At the revTPSS level, skutterudite RhAs3 shows an isotropic shear modulus of 77.0 GPa, an isotropic Young's modulus of 192 GPa, an isotropic Poisson's ratio of 0.246, an elastic constant C11 of 238 GPa, an elastic constant C12 of 69.6 GPa and an elastic constant C13 of 69.6 GPa.
According to BLYP, Cs2Ag2TiS4 in P42/mcm has a lattice constant a of 6.286 Å and a lattice constant c of 14.388 Å. Measurements on it find a = 6.024, c = 13.566 Å (153 K, X-ray diffraction).
At the HSEsol level, monoclinic K2EuSiSe5 in P21/c shows a lattice constant a of 11.562 Å, a lattice constant b of 9.825 Å, a lattice constant c of 8.857 Å and a cell angle β of 91.69 degrees.
At the revTPSS level, wakefieldite (CeVO4) shows a formation energy of -2.9 eV per atom.
At the BLYP level, antifluorite Mg2Ge in Fm-3m shows a formation energy of -0.4 eV per atom. In the lab, it shows a formation enthalpy of -103 kJ/mol, or -0.355 eV/atom (least negative of the published measurements).
At the r²SCAN+U level, rhombohedral CoCO3 in R-3c shows a volume of 9 Å³ per atom. As measured, it has a volume of 9.39 Å³/atom (diffraction).
According to SCAN, orthorhombic AgTe in Pnma (remark: it relaxed far from the starting structure) has a formation energy of -0.1 eV per atom.
According to PBE+D3, cubic Ce3Pd3Bi4 in I-43d has a longitudinal speed of sound of 3.57 km/s, a transverse speed of sound of 1.89 km/s and a Debye temperature of 217 K.
According to PBE0, iodargyrite (AgI) has a computed least direct gap of 3.20 eV. Experiment gives AgI (P63mc) a band gap of 2.8 eV (wurtzite, 300 K).
According to r²SCAN+rVV10 with independent particles and HSE06's gap, where absorption reaches 1 per μm, monoclinic KInSe2 in C2/c (r2SCAN+rVV10 optimized structure) has a computed optical gap of 2.58 eV. In experiments on KInSe2 (C2/c), the band gap is 2.71 eV (film, UV/visible spectroscopy).
According to optB88-vdW, hexagonal Cs3As in P63cm has a formation energy of -0.4 eV per atom.
According to revTPSS, trigonal TiBr2 in P-3m1 (remark: it relaxed far from the starting structure) has a formation energy of -1.2 eV per atom. In the lab, it shows a formation enthalpy of -407.4 kJ/mol (298 K).
According to DFT-PBE, Y3Sc2Al3O12 garnet has a volume of 12 Å³ per atom. When Y3Sc2Al3O12 (Ia-3d) is measured, the volume is 11.55 Å³/atom (diffraction).
According to r²SCAN+rVV10, CdGeP2 chalcopyrite has a volume of 22 Å³ per atom. Experimentally, it has a volume of 22.15 Å³/atom (diffraction).
At the vdW-DF3-opt2 level, face-centered cubic Pd shows a net magnetic moment of 0.1 μB per atom.
According to rVV10, B33 ZrNi has a volume of 17 Å³ per atom. In experiments on ZrNi (Cmcm), the volume is 16.65 Å³/atom (diffraction).